Computed values

Within r2SCAN meta-GGA, LaPtSi in I41md is found to have a bulk modulus K of 115 GPa. Within r²SCAN+rVV10, Cu2AlBS4 in I-4 is found to have a calculated density of 3.80 g/cm3, a signed distance to the hull of all other phases (positive above) of 12 meV/atom and an E_coh per atom of 4.53 eV per atom. V12FeGe3 in Pmmm was studied in r2SCAN meta-GGA, where its computed E_gap equals 0.00 eV. Within r2SCAN meta-GGA, the (310) surface plane of lithium oxychloride (Li3OCl) in Pm-3m is found to have a surface energy per unit area of 0.67 J m⁻². Sc3MgC4 in Immm was studied in r2SCAN meta-GGA, where its calculated density equals 3.04 g/cm3, its signed distance to the hull of all other phases (positive above) equals 473 meV/atom, its E_coh per atom equals 5.54 eV per atom and its D(EF) equals 0.34 per eV per atom. TlAgS in Pnma was studied in HSE06+D3, where its computed minimum direct band gap equals 1.43 eV, its computed E_gap with SO coupling equals 1.09 eV, its calculated density equals 8.90 g/cm3 and its signed distance to the hull of all other phases (positive above) equals -9 meV/atom. Within derived from the RPA on the volume (on r²SCAN's orbitals), Cs2ZrSe3 in Cmcm is found to have a RPA mass density of 4.47 g/cm3. CuAu-ordered copper indium sulfide was studied in r2SCAN meta-GGA, where its bulk modulus K equals 74 GPa. When CuInS2 (I-42d) is measured, the bulk modulus is 75 GPa. Pt4Si(112) surface in P4/nmm was studied in r2SCAN meta-GGA, where its WF equals 5.43 eV. Pr2CuFeO6 in P21/c was studied in r²SCAN+U, where its calculated density equals 7.04 g/cm3 and its signed distance to the hull of all other phases (positive above) equals 1 meV/atom. YFe2Al(01-12) surface in R-3m was studied in r2SCAN meta-GGA, where its WF equals 3.47 eV. Within r2SCAN meta-GGA, Zr2CoCuSn2 in P3m1 is found to have a maximum magnetic moment on an individual atom of 0.75 Bohr magnetons, a magnetic polarization J of 0.00 T, an unsigned degree of spin polarisation at EF of 0.00 % and an energy of the lowest non-ferromagnetic order relative to the ferromagnetic state of -7 meV per magnetic atom. NaBaBS3 in C2/m was studied in r²SCAN+rVV10, where its mean atomic volume equals 22.6 A^3/atom. RhSn2 in I4/mcm was studied in r2SCAN meta-GGA, where its shear modulus μ equals 55 GPa and its elastic modulus (E) equals 143 GPa. Within r2SCAN meta-GGA, Sc4SiS2 in Cmcm is found to have a bulk modulus K of 95 GPa. NiHf2N2 in P-3m1 was studied in r2SCAN meta-GGA, where its mean atomic volume equals 14.3 A^3/atom. Within r2SCAN meta-GGA, the (112) surface of HfCuSi in Pnma is found to have a WF of 4.32 eV. CdAlSbS in Pca2_1 (light: sun, lifetime: 1, gap: HSE06, bands: semilocal) was studied in HSE06, with r²SCAN's spin-orbit correction, where its computed bandgap of the PV cell absorber equals 1.82 eV. 24R-silicon carbide in R3m was studied in r2SCAN meta-GGA, where its formation energy equals -0.30 eV per atom. When SiC (phase not stated) is measured, the formation enthalpy is -65.3 kJ/mol (298 K, marked uncertain). KSbS2 in C2/c was studied in r2SCAN meta-GGA, where its bulk modulus K equals 19 GPa. ZnAl4As4Se in R3m was studied in r²SCAN+rVV10, where its mean atomic volume equals 22.7 A^3/atom. Within r2SCAN meta-GGA, hexagonal lithium phosphide in P6_3/mmc is found to have a mean atomic volume of 14.6 A^3/atom. As measured, it has a volume of 14.63 Å³/atom (167 K, diffraction). Within r2SCAN meta-GGA, NaCl-type magnesium selenide is found to have a formation energy of -1.46 eV per atom. When it is measured, the formation enthalpy is -1.41 eV/atom (NaCl type (B1), 298 K). Within r2SCAN meta-GGA, CoCu8 in I4/mmm is found to have a bulk modulus K of 162 GPa. Within r2SCAN meta-GGA, NiAs-type NiBi in P63/mmc is found to have a calculated density of 11.56 g/cm3, an E_coh per atom of 3.44 eV per atom and a D(EF) of 0.63 per eV per atom. Au2ZrAl in Pmmn was studied in r2SCAN meta-GGA, where its mean atomic volume equals 18.0 A^3/atom. Within r2SCAN meta-GGA, Y3AlC in Pm-3m is found to have a shear modulus μ of 70 GPa and an elastic modulus (E) of 163 GPa. Within r2SCAN meta-GGA, SrPtGa in Pnma (no spin) is found to have a shear modulus μ of 16.1 GPa and an elastic modulus (E) of 45.1 GPa. wurtzite ZnS in P63mc was studied in derived from the RPA on a second structure type (on r²SCAN's orbitals), where its abs(ΔE_RPA) relative to the B1 phase equals 293 meV/atom. Within HSE06 hybrid DFT, Th2CuB10 in Pbam is found to have a computed E_gap of 0.00 eV. potassium formate (KHCO2) in Cmcm was studied in the RPA on formation and cohesion (on r²SCAN's orbitals), where its ACFDT-RPA formation energy equals -1.39 eV per atom. Experiment gives KHCO2 (Cmcm) a formation enthalpy of -679.7 kJ/mol (298.15 K, critically evaluated thermochemical data). The (011) surface of SrCaMgP2 in Cmc21 was studied in r²SCAN+rVV10, where its surface energy per unit area equals 1.00 J m⁻².